First-principles data

Mg4H(BH4)7 (No. 8) | r²SCAN | average volume per atom 15.0 A^3/atom
Ba2Bi2O5 (No. 14) | PBE | average volume per atom 19.8 A^3/atom
Cs2PdI2Cl4 (I4/mmm) | PBE | average volume per atom 35.2 A^3/atom; vs expt.: volume 33.15 Å³/atom (diffraction)
GdPtGe (Pnma) | r²SCAN | average volume per atom 19.8 A^3/atom
(PCl3)(POCl3) (No. 2) | r²SCAN+D4 | average volume per atom 26.4 A^3/atom
Hf5Sn2Te3Se9 (No. 6) | r²SCAN | average volume per atom 30.0 A^3/atom
Na4HgCd2Al (No. 115), NM calculation | r²SCAN | average volume per atom 22.9 A^3/atom
Y2ZnSe4 spinel | HSE06+D3 | average volume per atom 25.8 A^3/atom
YNi3B2 (No. 191) | r²SCAN | average volume per atom 11.0 A^3/atom
Ba3InO (No. 221) | r²SCAN+rVV10 | average volume per atom 32.8 A^3/atom
CrOF (No. 156) | r²SCAN+rVV10 | average volume per atom 11.2 A^3/atom
Fe2P-type ZrO2 | PBE | average volume per atom 10.2 A^3/atom; vs expt.: ZrO2 (P21/c): volume 11.88 Å³/atom (diffraction)
NaGaC (No. 129) | r²SCAN | average volume per atom 13.7 A^3/atom
MgCoMnF6 (No. 102) | r²SCAN+U | average volume per atom 11.9 A^3/atom
Li3Rh4O8 (R-3m) | r²SCAN | average volume per atom 10.2 A^3/atom
AgSnF6 (No. 14) | r²SCAN | average volume per atom 14.1 A^3/atom; vs expt.: AgSnF6 (P-1): volume 14.73 Å³/atom (diffraction)
V2ZnC (P63/mmc) | PBE | average volume per atom 12.0 A^3/atom
Li4ScMgBi3 (No. 20) | r²SCAN+rVV10 | average volume per atom 25.5 A^3/atom
Hf2FeCoAs2 (P-4m2) | PBE | average volume per atom 16.6 A^3/atom
Sr2Hg4TlSn (P4/mmm) | r²SCAN | average volume per atom 27.4 A^3/atom
GaRuO4 (No. 14) | HSE06 | average volume per atom 10.3 A^3/atom
Pd5CdAs (P4/mmm) | r²SCAN | average volume per atom 16.1 A^3/atom
ordered Rb1.25K0.75O (No. 6) | r²SCAN | average volume per atom 21.9 A^3/atom
RhPS (Pca21) | r²SCAN | average volume per atom 15.2 A^3/atom